{"formula": "LuRh2 Laves phase", "xc": "revPBE+D3", "formation enthalpy [eV/atom]": -0.71}
{"formula": "YPtSb", "sg": "F-43m", "xc": "HSE06, corrected for spin-orbit coupling", "formation enthalpy [eV/atom]": -1.41}
{"formula": "monoclinic WO2", "sg": "P21/c", "xc": "HSE06, corrected for spin-orbit coupling", "formation enthalpy [eV/atom]": -1.87, "observed": "formation enthalpy = -589.6 kJ/mol (298 K, Kubaschewski thermochemical tables)"}
{"formula": "Pd2Si", "sg": "P-62m", "xc": "r2SCAN+rVV10", "formation enthalpy [eV/atom]": -0.69, "observed": "formation enthalpy = -240 kJ/mol, or -0.828 eV/atom (298 K)"}
{"formula": "ErCl3", "sg": "C2/m", "xc": "MACE-MPA-0 (a learned potential that was trained on PBE), at its own relaxed structure and not DFT's", "formation enthalpy [eV/atom]": -2.30, "observed": "formation enthalpy = -998.7 kJ/mol (298 K)"}
{"formula": "A15 V3Ga", "sg": "#223", "xc": "RPBE", "formation enthalpy [eV/atom]": -0.17}
{"formula": "Ba3Gd2P4S16", "sg": "#60", "xc": "revPBE", "formation enthalpy [eV/atom]": -1.14}
{"formula": "KEuGeS4", "sg": "P21", "xc": "rev-vdW-DF2", "formation enthalpy [eV/atom]": -1.19}